Computed values

Within DFT-r2SCAN, triclinic MgCuZn3 [#1] is found to have a V/N of 14.6 Å³ per atom.
Within r2SCAN+rVV10, monoclinic TaNF2 [#14] is found to have a ρ of 8.22 g/cm3, an E_compound − E_competing phases of 3 meV atom⁻¹ and a cohesive energy (E_coh) of 6.34 eV/atom.
Sr-gehlenite (Sr2Al2SiO7) [#113] was studied in DFT-r2SCAN, where its incompressibility equals 109 GPa.
triclinic SrCuScF6 [#2] was studied in DFT-r2SCAN, where its heat of formation equals -3.54 eV/atom.
trigonal CoF2 [#162] was studied in r2SCAN+U, where its V/N equals 11.4 Å³ per atom. Experiment gives CoF2 (P42/mnm) a volume of 11.68 Å³/atom (diffraction).
TiGa2Sn2 [P4/nmm] was studied in DFT-r2SCAN, where its heat of formation equals -0.17 eV/atom.
Within DFT-r2SCAN, Cu2RuO4 [P-1] is found to have a ρ of 6.55 g/cm3, an E_compound − E_competing phases of 48 meV atom⁻¹, a cohesive energy (E_coh) of 4.54 eV/atom and a total density of states (TDOS) at EF of 0.25 per eV per atom.
rhombohedral Hf2TiNi9 [#166] was studied in DFT-r2SCAN, where its heat of formation equals -0.47 eV/atom.
Within DFT-r2SCAN, rhombohedral ZrTaMn4 [#160] is found to have a heat of formation of -0.06 eV/atom.
orthorhombic PdGe (spin polarization neglected) was studied in DFT-r2SCAN, where its ρ equals 9.21 g/cm3, its cohesive energy (E_coh) equals 4.41 eV/atom and its total density of states (TDOS) at EF equals 0.254 per eV per atom.
monoclinic AlPO4 [#5] was studied in DFT-HSE06, where its calculated direct band gap equals 7.56 eV.
Within r2SCAN+U+rVV10, orthorhombic Tl3FeI5 [#28] is found to have a ρ of 6.50 g/cm3 and an E_compound − E_competing phases of 53 meV atom⁻¹.